Calculated properties

Au [No. 12] was studied in hybrid DFT (HSE06), where its computed bandgap energy equals 0.0 eV. In the lab, Au (Fm-3m) shows a band gap of 0 eV (a metal, no gap). Within hybrid DFT (HSE06), the (110) face of intermetallic Mg$_2$La$_3$In [No. 123] (5.5 Å film) is found to have a computed bandgap energy of 0.0 eV. The (100) surface of Zr2AuC [Cmcm] (6.5 Å film) was studied in DFT (r2SCAN), where its computed bandgap energy equals 0.0 eV. Within PBEsol+DMFT, the (10-10) surface of LiCrSe2 [P-3m1] (9.5 Å film) is found to have a computed bandgap energy of 0.5 eV. Within r²SCAN+D3(BJ), intermetallic Mg$_2$GaAl$_2$ [No. 10] is found to have a computed bandgap energy of 0.0 eV. The (11-20) surface of Fe5Si [P-3m1] (5.9 Å film) was studied in HSE12s, where its computed bandgap energy equals 0.0 eV. The (100) face of intermetallic ScHfIr$_2$ [No. 139] (8.8 Å film) was studied in hybrid DFT (HSE06), where its computed bandgap energy equals 0.0 eV. The (001) face of intermetallic ScPtIn$_2$ [No. 63] (7.6 Å film) was studied in hybrid DFT (HSE06), where its computed bandgap energy equals 0.0 eV. Within DFT-PBEsol, the (10$\bar{1}$0) face of tantalum chromium germanide (TaCrGe) [No. 189] (11.6 Å film) is found to have a computed bandgap energy of 0.0 eV. yttrium indium nitride (Y$_6$In$_2$N) [No. 225] was studied in DFT (r2SCAN), where its computed bandgap energy equals 0.0 eV. Within hybrid DFT (HSE06), the (010) surface of Ga6P2As3Sb [Cm] (6.0 Å film) is found to have a computed bandgap energy of 1.3 eV. silver aluminum telluride (AgAlTe$_2$) [No. 14] was studied in HSE12, where its computed bandgap energy equals 2.3 eV. In experiments on AgAlTe2 (chalcopyrite, I-42d), the band gap is 2.27 eV (direct). Within DFT-PBEsol, the (110) surface of NaCdAs [F-43m] (13.8 Å film) (remark: doubtful: the gap is so narrow that the bands may be crossed or inverted) is found to have a computed bandgap energy of 0.1 eV. A slab cut parallel to the (110) plane of intermetallic MgSc$_3$In$_2$ (about 8 Å thick) was studied in DFT (r2SCAN), where its computed bandgap energy equals 0.0 eV. Within DFT (r2SCAN), Sn2SiTe3S [Cm] is found to have a computed bandgap energy of 0.9 eV. The (001) face of lanthanum chromium oxide (La$_2$CrO$_6$) [No. 15] (8.0 Å film) was studied in DFT-PBEsol, where its computed bandgap energy equals 2.1 eV. When bulk La2CrO6 (C2/c) is measured, the band gap is 2.39 eV (powder, diffuse reflectance absorption edge). The (100) face of intermetallic CaMgPt$_2$Al [No. 119] (10.2 Å film) was studied in hybrid DFT (HSE06), where its computed bandgap energy equals 0.0 eV. Within hybrid DFT (HSE06), intermetallic Ba$_2$Pt$_2$Al [No. 166] is found to have a computed bandgap energy of 0.0 eV. The (110) face of ordered TiIn$_{0.5}$Ga$_{0.5}$ [No. 123] (6.1 Å film) was studied in hybrid DFT (HSE06), where its computed bandgap energy equals 0.0 eV. Within DFT (r2SCAN), SrAuSn2 [Cmcm] is found to have a computed bandgap energy of 0.0 eV. ordered In$_{0.25}$Al$_{0.5}$Ga$_{0.25}$As$_{0.5}$Sb$_{0.5}$ [No. 8] was studied in N12, where its computed bandgap energy equals 0.4 eV. Within hybrid DFT (HSE06), lanthanum gold sulfide (La$_3$AuS$_6$) [No. 2] is found to have a computed bandgap energy of 1.7 eV. Within DFT-PBEsol, the (110) face of strontium lanthanum cobalt hydride (SrLaCoH$_6$) [No. 216] (7.7 Å film) is found to have a computed bandgap energy of 0.0 eV. VSe2 [P-6m2] was studied in rVV10, where its computed bandgap energy equals 0.0 eV.